Computed values

crystal & space group & system & method & result & experimental value \\
\hline
orthorhombic Ta7W & #65 & +2% strain along [100], no Poisson relaxation & GGA-PBEsol & DOS near EF (about ±0.2 eV) 1.206 states/eV per atom; strain energy 6.216 meV per atom; σ (uniaxial, tension positive) 5.683 GPa & - \\
hexagonal Mn3Sn & #194 & applied [0001]–[1-100] shear of +2.4% & GGA-PBEsol & DOS near EF (about ±0.2 eV) 1.047 states/eV per atom; spin polarisation of the electronic states near the Fermi level 23.34 %; largest atomic spin magnetic moment 1.662 μ_B; strain energy 1.584 meV per atom; shearing stress (τ) 1.501 GPa & unstrained Mn3Sn (P63/mmc): ordered moment = 3 μB (for Mn, by neutron diffraction) \\
monoclinic NiV2Se6 & #12 & - & r²SCAN+rVV10 & average of the 7 shortest interatomic distances from the V site 2.519 angstrom & - \\
monoclinic Cd4Te2SSe & #8 & - & r²SCAN & heat of formation -0.6 eV per atom & - \\
triclinic FeVSb2O8F2 & #2 & - & PET-OMat-S (machine-learned potential) & V/N 13 Å³ per atom & - \\
orthorhombic Al2SSe2 & #71 & - & WC & heat of formation -0.9 eV per atom & - \\
tetragonal TiMo & #129 & - & r²SCAN & V/N 16 Å³ per atom & - \\
trigonal Sn4CGe3 & #156 & - & SevenNet-l3i5 (machine-learned potential) & V/N 26 Å³ per atom & - \\